First-principles data

monoclinic In$_{3}$BiSe (space group #11), (100) facet, 6.5 Å thin film by DFT (PBEsol) => E$_{vac}$ − E$_{F}$ 4.2 eV
orthorhombic Ba$_{3}$SiO (space group #62) by hybrid DFT (HSE06) => calculated widest DOS gap near the Fermi level E$_{F}$ 0.694 eV, calculated HOMO-LUMO energy gap ΔE$_{HL}$ 0.694 eV [measured: band gap = 0.62 eV (orthorhombic inverse perovskite, ceramic, 300 K, diffuse reflectance)]
trigonal SnGe$_{5}$ (space group #164), Sn$_\text{i}$ (q = 0) center, supercell of 36 atoms by DFT (PBEsol) (remark: doubtful: the cell, or its vacuum, may be too small for this result) => max. displacement of host atoms 2.046 Å
orthorhombic Pd$_{3}$Ge (space group #62), (010) facet, 7.8 Å thin film by SG4 => calculated energy band gap 0.0 eV